At the PBEsol level, Al<sub>10</sub>CoMo (No. 148) (+2.4% biaxial strain in the (0001) plane) shows a lattice constant a of 4.998 Å, a lattice constant c of 25.47 Å, a density of 3.840 g/cm³, a mean distance to the nearest neighbour of 2.651 Å, a shortest distance from Mo to its first shell of neighbours of 2.700 Å and a longest distance from Mo to its first shell of neighbours of 2.886 Å. According to PET-MAD-S 1.6+D3(BJ) (machine-learned potential), As<sub>2</sub>Ga<sub>5</sub>P<sub>2</sub>Sb (No. 160) has a volume of 23 Å³/atom. At the r2SCAN+D4 level, MgO<sub>4</sub>Zn<sub>3</sub> (No. 38) (+0.75% uniaxial strain along [001]) shows a calculated smallest direct gap of 1.676 eV. In experiments on MgO4Zn3 (alloy, P63mc), the band gap is 3.83 eV (film, optical absorption). According to RPBE, Bi<sub>4</sub>Ca<sub>2</sub>MnSc (No. 115) has a net moment of 0.5 μB/atom. At the HSE06 level, TiTaO4 (P-421m) (-1.5% biaxial strain in the (001) plane) shows a largest spin moment on one atom of 0.864 μB. At the HSE06@PBE level, MgO<sub>2</sub>Zn (No. 8) (at 4 GPa) shows a calculated smallest direct gap of 3.828 eV. In the lab, MgO2Zn (alloy, P63mc) shows a band gap of 4.5 eV (film). At the r2SCAN level, AsIn<sub>3</sub>P<sub>2</sub> (No. 44) shows a bulk modulus of 64 GPa. At the MACE-MPA-0 (machine-learned potential) level, an ultrathin sheet of MoReS<sub>4</sub> (+2.4% biaxial strain in its plane) shows an energy relative to the unstrained cell of 21.02 meV/atom and a mean in-plane stress, positive in tension of 4.407 N/m. According to PBEsol, w-BN (-1.6% biaxial strain in the (11-20) plane) has a hole mass (harmonic mean over directions) of 0.690 m_e, an energy relative to the unstrained cell of 10.41 meV/atom and a mean in-plane stress, positive in tension of -17.68 GPa. At the LDA level, BInN<sub>2</sub> (No. 25) (remark: doubtful: the gap is so narrow that the bands may be inverted) shows a hole mass (harmonic mean over directions) of 0.292 m_e. According to PBE+D3(BJ), Cd4Hg2SSe5 (P3m1) has a volume of 28 Å³/atom. According to PET-MAD-S 1.6 (machine-learned potential), CuInS<sub>2</sub> (No. 31) has a volume of 21 Å³/atom. In the lab, CuInS2 (I-42d) shows a volume of 21.20 Å³/atom (diffraction). According to r2SCAN, AuPb<sub>2</sub>Sn<sub>2</sub> (No. 37) (+2% biaxial strain in the (001) plane) has a lattice constant a of 6.881 Å, a lattice constant b of 12.34 Å, a lattice constant c of 6.550 Å, a density of 10.14 g/cm³, a mean distance to the nearest neighbour of 2.938 Å and a shortest distance from Au to its first shell of neighbours of 2.883 Å. According to rVV10, GaGe<sub>2</sub>InTe<sub>5</sub> (No. 156) has a density of 6.012 g/cm³, a mean distance to the nearest neighbour of 2.924 Å, a lattice constant a of 4.270 Å, a lattice constant c of 16.93 Å and a mean distance from the In site to its 6 nearest neighbours of 3.053 Å. At the LDA level, Al<sub>2</sub>AsSb (No. 115) (-3% uniaxial strain along [100]) shows a volume of 25 Å³/atom. At the PBEsol level, Cr<sub>2</sub>Si<sub>2</sub>Th (No. 139) (+3% biaxial strain in the (001) plane) shows a strain normal to the (001) plane of -2.663 %.